How well do first-principles methods describe Mn5(TeO3)4Cl2 (P21/c)?

Volume: experiment: 15.94 Å³/atom (293 K, diffraction) | calculated: r2SCAN+U+rVV10 15.52 Å³/atom